Task: estimate the HISS result for S3TeZr2 (P3m1) (-0.5% biaxial strain in the (0001) plane).
Answer: calculated VBM–CBM gap 0.00 eV

Task: estimate the GW (G0W0@HSE06) result for zinc blende BeSe (-2.4% biaxial strain in the (111) plane).
Answer: calculated VBM–CBM gap 3.93 eV
In the lab, unstrained BeSe (F-43m) shows a band gap of 4.0 eV.

Task: estimate the HSE06+D3(BJ) result for 1T-HfSe2.
Answer: calculated VBM–CBM gap 1.16 eV
When it is measured, the band gap is 1.31 eV (20 K, transmittance and thermoreflectance).

Task: estimate the HSE12 result for AgCu (Fd-3m) (on the lattice of PdAg).
Answer: calculated VBM–CBM gap 0.00 eV

Task: estimate the HSE06 result for AgAuBaO4Sr (P-1).
Answer: calculated VBM–CBM gap 2.05 eV

Task: estimate the HSE06 result for Al6CaCu (P4/mmm).
Answer: calculated VBM–CBM gap 0.00 eV

Q: What does r2SCAN give for CdLi2SeSnTe3 (Cm)?
A: The calculated VBM–CBM gap is 1.12 eV.

Q: What does r2SCANh give for GaBNP (P3m1) (at 6 GPa)?
A: The calculated VBM–CBM gap is 1.48 eV.